When a VTaNbC3(010) slab [Imm2, #44] (8.7 Å film) is calculated with DFT-LDA, the electronic DOS in a window of about ±0.2 eV centered on the Fermi energy is 0.453 states/eV per atom. We ran PET-MAD-S 1.6 (machine-learned potential) on a Hf3Ge2(100) slab [P4/mbm, #127] (7.1 Å film) and found that its γ_surf is 2.3 J m⁻². When a Ti2GeSi3(110) slab [C222_1, #20] (6.0 Å film) is calculated with PET-MAD-S 1.6 (machine-learned potential), the γ_surf is 1.7 J m⁻². We ran DFT-LDA on the (110) surface of MgO [F-43m] (6.4 Å film) and found that its EA is 3.0 eV. As measured, MgO (Fm-3m) has an electron affinity of 1 eV. We ran DFT (PBEsol) on neutral Cu_i in α-caesium bifluoride [I4/mcm, #140] (32-atom cell) and found that its maximum change in position of a host atom is 1.399 Å. We ran DFT (PBEsol) on a (0001) slab of Ag2In3 (about 12 Å thick, with Sb for the outermost In) (remark: doubtful) and found that its electronic DOS in a window of about ±0.2 eV centered on the Fermi energy is 0.454 states/eV per atom. When O substituting for F in CrF2 [P21/c] (under -1.2% of biaxial strain in the (100) plane, 12.5% O) is calculated with WC, the net magnetic moment of the simulation cell (spin only) is 15 μB and the maximum local spin moment is 2.942 μB. We ran DFT (PBE) on HfZrSi2 [Pmc2_1, #26] and found that its formation energy per atom is -0.9 eV per atom. When In3GaAlPAs4 [Cm, #8] is calculated with LAK (remark: doubtful: it includes the strain energy of another functional's geometry), the formation energy per atom is -0.5 eV per atom. We ran PBE+D3(BJ) on an isolated sheet of beta-indium monoselenide (1 layer) and found that its valence band maximum below the vacuum level is 6.0 eV. We ran r2SCAN+rVV10 on neutral P_Rh in Rh2P (dirhodium phosphide) [Fm-3m, #225] (24-atom cell) and found that its electronic DOS in a window of about ±0.4 eV centered on the Fermi energy is 0.312 states/eV per atom. We ran MACE-MPA-0 (machine-learned potential) on Cd3Ag2Hg10Te15 [P1, #1] (close pair) (remark: doubtful: the cells may differ in a second way, such as a distortion that only some of them made, so their differences needn't come from the stated change) and found that its pair interaction energy (negative = attractive) is 0.279 eV. When an isolated sheet of Hf3S5Se [Cm, #8] (2 layers) is calculated with HSE06@PBE, the calculated band gap is 1.7 eV. When bulk Hf3S5Se (alloy, P-3m1) is measured, the band gap is 1.73 eV (300 K, optical absorption edge). When a neutral O vacancy (site 2 of 4) in WRu3O8 [P2/m] (24-atom cell) is calculated with DFT (PBE), the mean outward relaxation of the nearest neighbours around the defect is -0.116 Å and the maximum change in position of a host atom is 0.150 Å. When a HfNbCN(11-20) slab [R3m, #160] (6.3 Å film) is calculated with r2SCAN+rVV10, the vacuum work function is 3.6 eV. We ran DFT (PBEsol) on a (001) slab of PdSi (palladium monosilicide) (about 12 Å thick, with Al for the outermost Si) and found that its calculated band gap is 0.0 eV. We ran PET-MAD-S 1.6 (machine-learned potential) on HfZrO4 [Pc] and found that its cell volume per atom is 12 Å3/atom. We ran r2SCAN+rVV10 on TaMo3S8 [Pmm2] and found that its electronic DOS in a window of about ±0.4 eV centered on the Fermi energy is 0.210 states/eV per atom. We ran PET-OMAD-S (machine-learned potential) on Ag3Cu3Sn2 [Pm, #6] and found that its compression modulus is 100 GPa. We ran r2SCAN meta-GGA on Sn_Al (next to 9 Al and 3 Mo) in NbMoAl10 [R-3, #148] (1 in 40) and found that its substitution energy is 1.2 eV. When epsilon-Ag3Sn [Pmmn] is calculated with DFT (PBEsol), the formation energy per atom is -0.1 eV per atom. In the lab, Ag3Sn (Pmmn) shows a formation enthalpy of -16.7 kJ/mol (ε, 298 K, nominal composition Ag0.744Sn0.256, tin solution calorimetry). When a neutral Ga vacancy (next to 1 Ga and 3 Se) in a sheet of Ga2TeSe (64-atom cell) is calculated with PBE+D3 (remark: doubtful), the vacuum work function is 5.5 eV. We ran PET-MAD-S 1.6 (machine-learned potential) on a LaB5C(110) slab [P4mm, #99] (11.8 Å film) and found that its γ_surf is 2.1 J m⁻². We ran DFT (PBEsol) on a CrSn2(0001) slab [P6_222, #180] (9.9 Å film) and found that its magnetic moment is 1.0 μB per atom.